DFT results

Within vdW-DF-cx, the (0001) surface of ilmenite CdSnO3 (R-3) (10.0 Å film) is found to have an ionization energy of 6.39 eV.

Within PBE, Mg3Al2O6 (R3m) (remark: doubtful: it includes the strain energy of another functional's geometry) is found to have a formation enthalpy of -2.72 eV atom⁻¹.

Within PBEsol, a neutral vacancy on the B sublattice (site 2 of 3) in monoclinic FeAl2B6 (C2/m) (27-atom cell) is found to have a density of states within about 0.4 eV of the Fermi energy of 0.302 states/eV per atom, a DOS spin polarization near EF of -17.31 %, a M_tot per cell of 5.33 Bohr magnetons and a maximum local spin moment of 1.962 Bohr magnetons.

Within PBEsol, a P substitutional on S in trigonal ordered NiSe0.5S0.5 (P3m1) (1 in 9) is found to have a substitution energy E_sub of -0.11 eV.

Within AM05, the (11-20) surface plane of hexagonal CsMgCl3 (P6_3/mmc) (7.4 Å film) (remark: doubtful: it includes the strain energy of another functional's geometry) is found to have a surface energy per unit area of 0.14 J/m2.

Within MACE-MPA-0 (machine-learned potential), a neutral vacancy on the O sublattice in rhombohedral Hf2CO (R-3m) (28-atom cell, from the pure elements) is found to have an energy of formation of 5.04 eV.

Within PBE, the (100) surface plane of tetragonal PbSnSe2 (P4/nmm) (6.5 Å film) is found to have an average nearest-neighbor distance ⟨dNN⟩ of 2.738 angstrom, a separation of the film's two opposite outermost atomic planes of 4.244 angstrom and a smallest interatomic separation of 2.567 angstrom.

A neutral vacancy on the Ni sublattice in orthorhombic NiSi (Pmmn) (32-atom cell, Si-rich) was studied in r2SCAN+rVV10 (remark: doubtful: it includes the strain energy of another functional's geometry), where its energy of formation equals 1.06 eV.

The (11-20) surface plane of trigonal ordered Si0.5Ge0.5 (P3m1) (7.9 Å film, hydrogen-capped) was studied in LDA, where its theoretical bandgap equals 1.13 eV. Experimentally, Si0.5Ge0.5 (alloy, amorphous) has an optical gap of 1.43 eV (film, hydrogenated a-Si,Ge:H, about 50 at.% Ge, magnetron sputtered, Tauc plot).

Within LDA, the (010) surface of monoclinic HfO2 (P21/c) (10.3 Å film) is found to have a theoretical bandgap of 1.82 eV. When bulk HfO2 (P21/c) is measured, the band gap is 5.9 eV.

Within PBEsol, a Nb substitutional on Ta in cubic TaMo (Pm-3m) (1 in 16) is found to have a unit-cell edge length a of 3.197 angstrom, an avg. dopant–NN distance (8 neighbors) of 2.765 angstrom and a relative variation of the volume per atom of 0.006 %.

The (11-20) surface plane of trigonal GaAl2P3 (P3m1) (9.7 Å film) was studied in PBE (remark: doubtful: it includes the strain energy of another functional's geometry), where its surface energy per unit area equals 0.85 J/m2.

monoclinic LiAuI4 (P2_1/c) was studied in PBEsol+D3, where its me* equals 0.64 m₀.

Within r2SCAN+rVV10, an atomically thin sheet of CdI2-type FeI2 (1 layer) is found to have a density of states within about 0.2 eV of the Fermi energy of 0.888 states/eV per atom, a DOS spin polarization near EF of -100 % and a maximum local spin moment of 3.506 Bohr magnetons.

orthorhombic Sc2AlN3 (Immm) was studied in PBEsol, where its theoretical smallest direct gap equals 1.507 eV.

Ga3AlAs3Sb (Pmm2) was studied in r²SCAN, where its theoretical widest band gap in the vicinity of the Fermi level equals 0.753 eV and its theoretical energy gap between occupied and unoccupied states equals 0.753 eV.

Within PET-OMat-S+D3(BJ) (machine-learned potential), monoclinic AgAlCl4 (C2/m) is found to have a compression modulus of 21 GPa.

A neutral Al-on-Sb antisite in tetragonal ordered AlP0.5Sb0.5 (P-4m2) (32-atom cell, from the pure elements) was studied in LDA (remark: doubtful: it includes the strain energy of another functional's geometry), where its energy of formation equals 2.52 eV.

orthorhombic ordered Ge0.25Sn0.75O2 (Pmmm) was studied in LDA, where its mean atomic volume equals 11.1 Å³ per atom.

Within LDA, In (I4/mmm) is found to have a compression modulus of 48 GPa. Measurements on it find a bulk modulus of 41.1 GPa (fct).

Within r²SCAN, rhombohedral ordered Hf0.5Zr0.5Se2 (R-3m) is found to have a unit-cell edge length a of 4.992 angstrom and a cell length c of 18.58 angstrom.

An atomically thin sheet of rhombohedral ordered InTe0.5Se0.5 (R3m) (2 layers) was studied in PBE+D4 (remark: doubtful), where its EA equals 4.27 eV.

Within PBEsol, Pd2GeSi (Pmn21) (remark: doubtful: it includes the strain energy of another functional's geometry) is found to have a formation enthalpy of -0.55 eV atom⁻¹.

The (10-10) surface of wurtzite CdTe (P63mc) (12.1 Å film) was studied in LDA, where its ionization energy equals 5.54 eV. Measurements on CdTe (phase not stated) find an ionisation energy of 5.78 eV (photothreshold).